Computed values

crystal & symmetry & case & experimental value & functional & remark & result \\
\hline
Pr3Ga3Ge2O10S3 & P-62c & - & - & optB86b-vdW & - & E_f -2.25 eV atom⁻¹ \\
AgTi2 & I4/mmm & - & formation enthalpy -6.901 kJ/mol, or -0.02384 eV/atom (powder, direct synthesis calorimetry) & vdW-DF2 & - & E_f -0.04 eV atom⁻¹ \\
SnGa4Ba4Se12 & P-421c & geometry optimized at the r²SCAN+rVV10 level & band gap 2.16 eV (tetragonal) & hybrid DFT (HSE06) & - & computed lowest direct bandgap 2.43 eV \\
Ir2S3 & Pbcn & - & - & DFT (PBE) & - & computed bandgap 0.74 eV \\
argyrodite-type Ag8SiS6 & Pna21 & - & volume 19.59 Å³/atom (diffraction) & optB88-vdW & it relaxed far from the starting structure & volume 20.1 A^3/atom \\
chalcopyrite SnCdP2 & I-42d & - & a = 5.9, c = 11.518 Å (chalcopyrite, 298 K) & hybrid DFT (HSE06) & - & c lattice constant 11.566 Å \\
Rb2ZrF6 & P-3m1 & - & - & hybrid DFT (HSE06) & the highest polar mode's & zone-center TO phonon frequency 494 cm⁻¹ \\
MgBaF4 & Cmc21 & - & optical gap 9.5 eV (absorption onset from transmission and excitation spectra) & vdW-DF-cx & - & computed bandgap 7.18 eV \\
MgAl2O4 spinel & Fd-3m & - & highest zone-centre phonon 768 cm⁻¹ (cubic spinel, single crystal, confocal Raman) & r2SCANh & without LO-TO splitting & maximum zone-center phonon frequency (no LO-TO splitting) 780 cm⁻¹ \\
1T-NiTe2 & - & - & formation enthalpy -21 kcal/mol (298 K) & AM05 & - & E_f -0.25 eV atom⁻¹ \\
Tl-2212 (Cu2CaBa2Tl2O8) & - & - & - & MS2 & - & E_f -1.59 eV atom⁻¹ \\
Os2Si3 & Pbcn & - & a = 11.094, b = 8.927, c = 5.551 Å (diffraction, on the paper's own axes) & DFT (PBE) & - & c lattice constant 5.621 Å \\